Crystal  Space group  System  Theory  Remark  Result  experimental value
Sn4Cu3Au  P2/m  -  PW91  -  atomic volume 20.5 Å3/atom  -
TcN  P63/mmc  -  optB88-vdW  -  density of states N(E) averaged over approximately EF ± 0.2 eV 0.651 states/eV per atom; Fermi-surface average of vF 5.332 10⁵ m/s  -
Hf2ZrSnO8  I-42m  -  DFT-PBEsol  -  formation energy -3.06 eV/atom  -
Co2Fe2HfY  Imm2  -  DFT-PBEsol  -  density of states N(E) averaged over approximately EF ± 0.2 eV 0.932 states/eV per atom; spin polarisation near the Fermi level -38.02 %; largest atomic spin magnetic moment 2.008 Bohr magnetons  -
Fe2Zr9Sb4  P4/mbm  -  DFT-PBE  -  magnetic moment 0.00 μB/atom  -
LaB6  Pm-3m  -  MACE-MPA-0 (machine-learned potential)  without LO-TO splitting  highest optical phonon frequency at Γ 1246 cm⁻¹  highest zone-centre phonon = 1256 cm⁻¹ (single crystal, A1g mode, highest of the Raman-active modes, Raman scattering)
V2H  C2/m  -3% biaxial strain in the (001) plane  AM05  -  density of states N(E) averaged over approximately EF ± 0.2 eV 0.709 states/eV per atom; Fermi-surface average of vF 3.605 10⁵ m/s  -
SnWTe4  P3m1  -  r2SCAN+rVV10  -  theoretical density 7.662 g/cm³; average nearest-neighbor distance ⟨dNN⟩ 2.834 Å; a 3.854 Å; cell parameter along the c axis 13.70 Å; average distance from the Te site to its 3 nearest neighbors 2.835 Å  -
BaI2  P-62m  -  PBE+D3(BJ)  -  relative energy vs. the Pnma polymorph 1.62 meV atom⁻¹  -
Sc2LuN3  Immm  +2.4% [001] uniaxial strain, lateral dimensions fixed  DFT-PBE  doubtful  strain-induced change in total energy 7.886 meV atom⁻¹  -
Sr2ZrSnO6  I4/m  +1% biaxial strain in the (110) plane  rigid-ion Morse (force field)  -  strain-induced change in total energy 3.065 meV atom⁻¹; mean in-plane stress σ∥ (positive = tensile) 3.473 GPa  -
trigonal NbLiO3  -  +3% equibiaxial strain in (0001)  DFT (LDA)  without LO-TO splitting  highest optical phonon frequency at Γ 880 cm⁻¹  unstrained NbLiO3 (R-3): highest zone-centre phonon = 738 cm⁻¹ (powder, Raman scattering)